First-principles data

| Crystal | Symmetry | System | Functional | Remark | Result | experiment |
|---|---|---|---|---|---|---|
| Rh3Co2Al5 | C2/m | - | GGA-PBE | - | unit-cell parameter a 12.50 Å; b 4.168 Å; c-axis length 5.117 Å; density 7.272 g/cc; average nearest-neighbor distance ⟨dNN⟩ 2.513 Å; angle between the a and c axes of the conventional cell 105.9 degrees | - |
| ordered ZnTe0.25S0.75 | P-43m | - | GGA-PBE | doubtful | static dielectric constant κ 11 | - |
| SrZn4Cu | Cmmm | - | GGA-PBE | doubtful: it includes the strain energy of another functional's geometry | formation energy -0.2 eV/atom | - |
| NbSSe | R3m | nanosheet, 2 layers | DFT-LDA | doubtful | E_vac − EF 6.1 eV | - |
| Bi4SSe3Te2 | C2/m | sheet, 2 layers | PBE+D3(BJ) | - | average nearest-neighbor distance ⟨dNN⟩ 2.923 Å; z_max − z_min of the atomic positions 16.98 Å; avg. interlayer spacing 9.743 Å | - |
| Mg2Hg2SeTe3 | Pmm2 | point defect Sb_Te (site 2 of 2), 8.33% Sb | HSE | doubtful: the step to a band edge, which was taken from another method's bands, may not hold here | calculated energy gap between occupied and unoccupied states 0.121 eV | - |
| BiSbSeTe2 | R3m | - | PBE+D3(BJ) | without LO-TO splitting | ω_max(Γ) 172 cm⁻¹ | - |
| MoP2 (molybdenum diphosphide) | C2/m | (100)-oriented surface, 3.7 Å film | GGA-PBEsol | - | E_surf 1.7 J/m² | - |
| ordered Cs0.2K0.8 (010) surface | C2/m | 7.4 Å film | WC | - | density of states at the Fermi level 0.614 states/eV per atom | - |
| PdAu | R-3m | neutral point defect V_Pd, 32-atom cell | DFT-LDA | doubtful | N(E) within ~0.4 eV of EF 0.660 states/eV per atom | - |
| Ge (germanium) | - | - | SevenNet-0 (machine-learned potential) | - | V/N 24 Å³ per atom | volume 22.63 Å³/atom (298 K, diffraction) |
| Ru4Pb4O13 | I-4m2 | neutral point defect V_Pb, 42-atom cell | GGA-PBEsol | - | mean radial displacement of the defect's first coordination shell (positive outward) 0.036 Å; maximum host-atom displacement 0.206 Å | - |